At the rSCAN level, trigonal Lu1 N2 Y1 [P-3m1, no. 164] shows a volume of 13.9 Å³ per atom.
According to HSE12, tetragonal Ga1 In4 N5 [I-4, no. 82] (ε_biax = +1.2% in the (001) plane) has a volume of 14.6 Å³ per atom.
At the PET-OMat-S (machine-learned potential) level, Fe2CoMn3 [P2/m] (at 12 GPa) shows a volume of 10.0 Å³ per atom.
According to PET-MAD-S 1.6 (machine-learned potential), B5N3PAs [Imm2] has a volume of 8.3 Å³ per atom.
At the HSE06 hybrid DFT level, hexagonal diamond elemental silicon [P63/mmc, no. 194] shows a volume of 20.1 Å³ per atom. Measurements on Si (Fd-3m) find a volume of 20.02 Å³/atom (300 K, diffraction).
According to rev-vdW-DF2, rhombohedral Bi2 O4 Sr1 [R-3m, no. 166] has a volume of 19.5 Å³ per atom.
At the PET-OMat-S (machine-learned potential) level, Cd2HgZnSe4 [Amm2] shows a volume of 28.5 Å³ per atom.
At the SG4 level, perovskite magnesium metagermanate [Pnma, no. 62] shows a volume of 9.2 Å³ per atom. In experiments on MgGeO3 (C2/c), the volume is 10.88 Å³/atom (293 K, diffraction).
According to HISS, monoclinic Bi1 Pd8 Sn2 [C2/m, no. 12] has a volume of 16.8 Å³ per atom.
According to r2SCAN meta-GGA, tetragonal F4 Gd3 S2 [I4/mmm, no. 139] has a volume of 16.5 Å³ per atom.
At the GGA-PBEsol level, tetragonal Pt3 V1 Zn2 [P4/mmm, no. 123] (ε_biax = -1.6% in the (001) plane) shows a volume of 13.7 Å³ per atom.
According to PET-OMAD-S (machine-learned potential), tetragonal Cs1 O4 Rb2 Re1 [I-4, no. 82] has a volume of 21.5 Å³ per atom.